DFT results

ilmenite NiTiO3 [R-3] by r²SCAN => largest spin moment on one atom 1.644 μB [experiment: ordered moment 2.3 μB (for Ni, neutron diffraction)]
SnTe₁₀Zr [Amm2] by rev-vdW-DF2 => volume 34.3 Å³ per atom
Au₂V [Cmcm] by r²SCAN (remark: doubtful) => volume 16.7 Å³ per atom [experiment: volume 15.93 Å³/atom (diffraction)]
Fe₇Rh [Fm3̄m], keeping the RhNi₇ lattice by PBEsol+DMFT => largest lasting moment of a d shell in the paramagnet 1.124 μB, largest instantaneous moment of a d shell 2.140 μB, mass enhancement of the quasiparticles 2.484
ZrO2 [P42/nmc], +1.5% shear strain between [001] and [110] by HSE06+BSE => refractive index at 589 nm with excitons 2.352 [experiment: ZrO2 (tetragonal, P42/nmc): refractive index 2.05 (film, visible region, approximate)]
ruthenium disulphide [P3̄m1] by LDA (remark: doubtful: it includes the strain energy of another functional's geometry) => energy relative to the pyrite structure 467.9 meV/atom
GeIrTa [P4̄3m] by r2SCAN+SOC => volume 18.7 Å³ per atom
Sr4In2Hg6Sn3Ge5 [Fmm2] by GGA-PBEsol => formation energy -0.32 eV per atom